Simulation summary

Within DFT-HSE06, Fe3Al2Pb (P-6m2) is found to have an E_f of 0.07 eV per atom.
Within PET-OMat-S+D3(BJ) (machine-learned potential), NaInP2Se3S3 (P1) is found to have a frequency of the lowest Γ-point optical mode (negative values denote imaginary frequencies) of 35.00 1/cm.
Within PET-OMat-S (machine-learned potential), LaNiO3 (R-3c) is found to have an average volume per atom of 11.7 A^3/atom. Experiment gives it a volume of 11.25 Å³/atom (diffraction).
Within HISS, LaMo2Si2N (I4/mmm) (remark: without LO-TO splitting) is found to have an ω_max(Γ) of 1036 1/cm.
Na4OCl2 (I4/mmm) was studied in DFT-PBEsol, where its bulk modulus B equals 30 GPa.
Within PET-OMat-S (machine-learned potential), B5AlN4As2 (P3m1) is found to have a C44 of 80.86 GPa, a Voigt-Reuss-Hill Poisson ratio ν_VRH of 0.335, a longitudinal wave speed c_L in a polycrystal of 8.148 km s⁻¹, a transverse acoustic velocity v_T in polycrystalline form of 4.058 km s⁻¹ and a θ_D^el of 643.8 K.
Cs3Li3Sb2 (R-3m) was studied in DFT-HSE06, where its computed energy band gap equals 1.67 eV.
Within DFT-PBEsol, CsRb2ReO4 (I-4) (remark: without LO-TO splitting) is found to have an ω_max(Γ) of 847 1/cm.